Calculated properties

tetragonal magnesium orthotitanate (Mg2TiO4) in P4_122 was studied in r2SCAN, where its calculated band gap equals 3.97 eV.

Within HSE06, Be10P2Se7 in P3m1 is found to have a calculated band gap of 2.18 eV.

Within HSE06, trigonal PbThI6 in P-31c is found to have a calculated band gap of 2.94 eV.

Within PBE, Mg6NiGa2 in P-62m is found to have a calculated band gap of 0.00 eV.

monoclinic ZrTi2Ta in C2/m was studied in r2SCAN, where its calculated band gap equals 0.00 eV.

Within HSE06, LiNbO3-type magnesium metastannate is found to have a calculated band gap of 4.20 eV. In experiments on MgSnO3 (phase not stated), the optical gap is 3.38 eV (film, direct allowed, spray-deposited from 1:1 Mg:Sn solution, annealed at 500 C, Tauc plot).

hexagonal KCuTe in P6_3/mmc was studied in DD-r2SCANH with spin-orbit coupling, where its calculated band gap equals 1.92 eV.

tetragonal RbInH4 in I4_1/a was studied in PBEsol, where its calculated band gap equals 3.61 eV.

Within HSE06, rhombohedral ZrSn(BO3)2 in R-3 is found to have a calculated band gap of 4.55 eV.

Within GW (G₀W₀@r2SCAN), NaVO3 in R3c is found to have a calculated band gap of 3.76 eV. In the lab, NaVO3 (C2/c) shows a band gap of 3.1 eV (powder, 295 K, diffuse reflectance).

Within HSE06, orthorhombic Li3IBr2 in Cmc2_1 is found to have a calculated band gap of 5.60 eV.

rhombohedral YWN3 in R3c was studied in HSE06, where its calculated band gap equals 2.51 eV.

Within r2SCAN, tetragonal Sr2SiP4 in I-42d is found to have a calculated band gap of 1.11 eV.

tetragonal Hg(CN)2 in I-42d was studied in HSE06, where its calculated band gap equals 5.98 eV.

cubic PdSiSe in P2_13 was studied in HSE06, where its calculated band gap equals 0.55 eV.

CaSi2H4I2 in C2/m was studied in rev-vdW-DF2, where its calculated band gap equals 2.57 eV.